tetragonal Li2BaSnO4 (space group I-42m) by TASK (remark: doubtful) → orientationally averaged effective hole mass (harmonic average) 1.715 m_e
CSi7 (space group R3m) by vdW-DF2 → average DOS within approximately ±0.2 eV of the Fermi level 0.037 states/eV per atom
orthorhombic Cs4CdHgBr2 (space group Amm2) by BEEF-vdW → E_f -1.06 eV atom⁻¹
CaAg3Al2 (space group Cmmm) by HSEsol+SOC → average DOS within approximately ±0.2 eV of the Fermi level 0.237 states/eV per atom
monoclinic CoGe2N2S2 (space group C2/m), external pressure of 2 GPa by LDA → average volume per atom 12.6 Å3/atom
tetragonal V2In (space group I4/mmm) by HISS (remark: without LO-TO splitting) → highest Γ-point phonon frequency 331 cm⁻¹
hexagonal MgZnO2 (space group P6_3mc), external pressure of 3 GPa by PET-MAD-S 1.6 (machine-learned potential) → average volume per atom 11.6 Å3/atom
tetragonal ZrWMo2Si8 (space group P4/mmm) by r²SCAN → ρ_ab (phonon-limited, 300 K) 18.36 uOhm cm, phonon-limited resistivity along the c axis at 300 K 59.73 uOhm cm, λ 0.368, mean free path l_e of conduction electrons at 300 K 13.98 nm
trigonal LaPtI (space group P-3m1) by M06-SX → theoretical E_g^dir 1.517 eV
trigonal SnMo3S6Te2 (space group P3m1) by HSE06+D3(BJ) → average volume per atom 19.1 Å3/atom
tetragonal Pd7Tl (space group I4/mmm) by HSE06 → E_f -0.20 eV atom⁻¹
orthorhombic MgZr3Pt2AgAl2 (space group Amm2) by LDA (remark: doubtful: it includes the strain energy of another functional's geometry) → E_f -0.70 eV atom⁻¹
orthorhombic MgAlInS4 (space group P222) by TM → average volume per atom 22.9 Å3/atom
L12 ZrAl3 (space group Pm-3m) by WC → average DOS within approximately ±0.2 eV of the Fermi level 0.462 states/eV per atom, average Fermi velocity 7.093 10⁵ m/s
tetragonal NbZrGe2As2 (space group P4mm), in the HfZrGe2As2 lattice by PBEsol → theoretical VBM–CBM gap 0.00 eV
rhombohedral CaAgIn2 (space group R3m) by PBEsol → C13 32.00 GPa, C33 44.45 GPa, C44 20.20 GPa, free-carrier plasma energy averaged over all directions 5.263 eV, intraband plasma energy for polarisation parallel to the basal plane 5.516 eV, unscreened plasma frequency along c 4.716 eV
tetragonal Ba3Sc2Cu2O5Se2 (space group I4/mmm) by HSE06 → theoretical VBM–CBM gap 2.87 eV; vs experiment: band gap 3.05 eV (powder, diffuse reflectance)
cubic Fr2AgGaF6 (space group Fm-3m) by HSE06 → cell parameter a 9.000 Å, crystal density 6.721 g/cm3, average nearest-neighbor distance 2.241 Å, distance from fluorine to the closest atom in its first coordination shell 1.919 Å, maximum distance from F to its first-shell neighbors 1.919 Å
trigonal Co2ZnGe2 (space group P-3m1), in the Co2SiGe2 lattice by PBEsol → lowest Γ-point phonon frequency excluding acoustic modes (imaginary reported as negative) 145.3 cm⁻¹
orthorhombic Ti2ZnGe3 (space group Amm2), +1% (100) biaxial strain by r²SCAN+SOC → theoretical VBM–CBM gap 0.00 eV
monoclinic Mo2Ru2CN (space group Pm) by PET-OMat-S (machine-learned potential) → lowest Γ-point phonon frequency excluding acoustic modes (imaginary reported as negative) 144.3 cm⁻¹
tetragonal LaZrAs (space group P4/nmm) by r²SCAN → average volume per atom 24.9 Å3/atom
monoclinic LaNiGa (space group C2/m) by SevenNet-l3i5 (machine-learned potential) → B_0 66 GPa
hexagonal KInO2 (space group P6_3/mmc) by MS2 → theoretical VBM–CBM gap 2.49 eV